DFT results

[r2SCAN+rVV10] α-lithium boron nitride: ΔHf = -0.98 eV/atom [measured: formation enthalpy -534.5 kJ/mol, or -0.9233 eV/atom (high-temperature oxide melt drop solution calorimetry)]
[DFT-r2SCAN] Ca-Pt-Zn compound CaPtZn2 in No. 63: ΔHf = -0.66 eV/atom
[DFT-r2SCAN] CeRhSi2 (cerium rhodium silicide) in No. 63: ΔHf = -0.98 eV/atom
[DFT-r2SCAN] Al2SbAs in I-42d: ΔHf = -0.43 eV/atom